Simulation summary

* Sc3Hf3FeTe2 (Amm2): r2SCAN meta-GGA net magnetization 0.081 T, spin polarisation at the Fermi level -6 %
* Hf$_{2}$Mo (I4/mmm, #139): r2SCAN meta-GGA Im ε$_{inter}$ at ħω = 3 eV 19, Im ε$_{inter}$ at ħω = 5 eV 11
* CrSiTe$_{4}$ (C2/m, #12): r2SCAN+rVV10 PDOS(E$_{F}$) of chromium 3d orbitals per eV per atom of Cr 0.15, PDOS(E$_{F}$) of silicon 3p orbitals per eV per atom of Si 0.053, PDOS(E$_{F}$) of tellurium 5s orbitals per eV per atom of Te 0.007, PDOS(E$_{F}$) of tellurium 5p orbitals per eV per atom of Te 0.35
* AsBaBrYb (R3m, #160): r2SCAN+rVV10 resistivity × MFP, worst axis 145 ×10⁻¹⁶ Ω m², current spin polarisation P 21 %
* LaH3 (Fm-3m): r2SCAN meta-GGA ratio of bulk to shear moduli (K/G) 2.45, longitudinal speed of sound 4.80 km s⁻¹, transverse acoustic velocity 2.46 km s⁻¹, average speed of sound 2.76 km s⁻¹, Θ$_{D}$ 372 K, minimum lattice thermal conductivity κ$_{min}$ 1.1 W/m-K [experimental value: Debye temperature 381 K (calorimetric, low-temperature heat capacity)]
* O$_{4}$TaTi (I4$_{1}$md, #109): r2SCAN+U shifted to the HSE06 gap refractive index perpendicular to the c axis at 589 nm 2.29, refractive index n$_{c}$ at 589 nm 2.53
* Sr3Ge5 (P-62m): r2SCAN meta-GGA Im ε$_{inter}$ at ħω = 0.5 eV 8.2, Im ε$_{inter}$ at ħω = 0.75 eV 15, Im ε$_{inter}$ at ħω = 1 eV 12, Im ε$_{inter}$ at ħω = 1.25 eV 9.2, Im ε$_{inter}$ at ħω = 1.5 eV 9.2, Im ε$_{inter}$ at ħω = 2 eV 20
* Sr3B2N4 (Immm): r2SCAN meta-GGA ΔE$_{hull}$ 52 meV/atom, cohesive energy 5.34 eV/atom, crystallographic density D$_{x}$ 3.92 g/cm³ [experimental value: Sr3B2N4 (α, cubic, Im-3m): density 3.8 g/cm³ (calculated from X-ray cell)]